Calculations on a (11-20)-oriented Cd2Zn3S3Se2 surface (space group #160) (4.0 Å thick layer) with DFT-LDA yield a calculated energy band gap of 2.47 eV.
Calculations on a (1 1 0)-oriented zinc blende Si0.5Ge0.5 surface (film thickness: 6.0 Å, termination: H) with HSE06@PBE yield a calculated energy band gap of 2.17 eV. Measurements on Si0.5Ge0.5 (alloy, amorphous) find an optical gap of 1.45 eV (film, hydrogenated a-Si,Ge:H, about 50 at.% Ge, glow discharge, Tauc plot).
With DFT (PBEsol), we obtain for a (0 1 0)-oriented MgCdZn2O4 surface (space group #8) (6.7 Å thick layer) a calculated energy band gap of 1.43 eV.
Calculations on a (010) film of ZrSiN2F2 (about 7 Å thick (on the ordered crystal's own axes), with Br for the outermost F) with HSE06@PBE yield a calculated energy band gap of 4.29 eV.
With PBE0@PBE, we obtain for a thin film exposing the (110) face of InSb (indium antimonide) (≈9 Å thick, Sb → As substitution at the outermost Sb sites) a calculated energy band gap of 1.79 eV.
With HSE06 hybrid DFT, we obtain for a (11-20)-oriented In4AlP3As2 surface (space group #160) (8.4 Å thick layer) a calculated energy band gap of 1.89 eV.
With PBE+D3(BJ), we obtain for ordered AlSe0.5S0.5 (space group #164) a calculated energy band gap of 1.22 eV.
Calculations on FePd (space group P63/mmc) with r2SCAN+rVV10 yield a calculated energy band gap of 0.00 eV.
Calculations on Cu4BiP3S4 (space group #6) with DFT (PBE) yield a calculated energy band gap of 0.00 eV.
Calculations on a freestanding sheet of ordered GeS0.5Se0.5 (space group #26) (thickness 1 layer) with HSE06@PBE yield a calculated energy band gap of 1.79 eV. In experiments on bulk GeS0.5Se0.5 (alloy, Pnma), the band gap is 1.28 eV (optical absorption).
Calculations on the (110) surface of chalcopyrite AgGaS2 (space group I-42d) (4.0 Å film) with HSE06@PBE yield a calculated energy band gap of 3.57 eV. In the lab, bulk AgGaS2 (I-42d) shows a band gap of 2.7 eV (300 K, thermal gap).
With DFT (PBEsol), we obtain for InGaAl4P6 (space group #21) a calculated energy band gap of 1.48 eV.
Calculations on the (100) surface of WGeSi (space group I4mm) (11.4 Å film) with optB86b-vdW yield a calculated energy band gap of 0.00 eV.
Calculations on SnTiO4 (space group #109) with SCAN yield a calculated energy band gap of 2.12 eV.
With PBE+D2, we obtain for a sheet of InGaS2 (space group P3m1) (3 layers) a calculated energy band gap of 1.32 eV.
Calculations on rock-salt SnSe (space group Fm-3m) with RPBE yield a calculated energy band gap of 0.00 eV. Experiment gives SnSe (orthorhombic, Pnma) a band gap of 0.9 eV.
Calculations on Sn3GeS6Se2 (space group #1) with r2SCAN meta-GGA yield a calculated energy band gap of 2.21 eV.
With DFT-LDA, we obtain for a (1 0 0)-oriented ordered Ga0.5Al0.5N surface (space group #31) (6.3 Å thick layer) a calculated energy band gap of 2.19 eV.
With PBE0@PBE, we obtain for a freestanding sheet of WS2 (tungsten disulfide) (space group #194) (2-layer slab) a calculated energy band gap of 2.55 eV. As measured, WS2 (monolayer, P63/mmc) has an optical gap of 2.0 eV (monolayer, film, photoluminescence).
Calculations on CdZnTeSe (space group Pmm2) with DFT (PBE) yield a calculated energy band gap of 0.46 eV.
Calculations on Sc2Ge2S5 (space group #164) with r2SCAN+rVV10 yield a calculated energy band gap of 1.08 eV.
Calculations on a (1 1 0)-oriented zinc blende aluminum arsenide surface (space group #216) (8.1 Å thick layer) with rSCAN yield a calculated energy band gap of 1.50 eV. When bulk AlAs (F-43m) is measured, the band gap is 2.16 eV (approximate).
With HSE06 hybrid DFT, we obtain for a freestanding sheet of 1T-tin disulfide (thickness 1 layer) a calculated energy band gap of 2.40 eV. Experiment gives SnS2 (P-3m1) a band gap of 2.27 eV (monolayer).
Calculations on NaLiSr2H6 (space group Fm-3m) with r2SCAN+D3(BJ) yield a calculated energy band gap of 2.32 eV.
Calculations on HfSiO4 (space group C2) with HSE06@PBE yield a calculated energy band gap of 6.23 eV. Experimentally, HfSiO4 (amorphous) has a band gap of 6.0 eV.
With HSE06@PBE, we obtain for a freestanding sheet of β-tellurium dioxide (thickness 1 layer) a calculated energy band gap of 3.65 eV. When TeO2 (Pbca) is measured, the band gap is 3.7 eV (nanostructure, 2 layers).
With r2SCAN meta-GGA, we obtain for PtNiSi2 (space group Pmc21) a calculated energy band gap of 0.00 eV.
With GLLB-SC, we obtain for a freestanding sheet of ZrSSe (space group #156) (2-layer slab) a calculated energy band gap of 1.29 eV. Experimentally, ZrSSe (P-3m1) has a band gap of 1.46 eV (single crystal, n-type, approximate).
Calculations on a (1 1 0)-oriented rock salt silver chloride surface (space group #225) (21.2 Å thick layer) with PW91 yield a calculated energy band gap of 0.89 eV. Measurements on bulk AgCl (Fm-3m) find a band gap of 3.0 eV.
With r2SCAN meta-GGA, we obtain for a (0001)-oriented t-tellurium surface (11.9 Å thick layer) a calculated energy band gap of 0.35 eV. Experimentally, bulk Te (P3121) has a band gap of 0.34 eV (crystalline Te).
Calculations on rock-salt BaSe (space group Fm-3m) with DFT (PBEsol) yield a calculated energy band gap of 1.78 eV. In experiments on it, the band gap is 3.7 eV.
With rSCAN, we obtain for NbB2 (niobium diboride) (space group #65) a calculated energy band gap of 0.00 eV. Measurements on NbB2 (P6/mmm) find a band gap of 0 eV (a metal, no gap).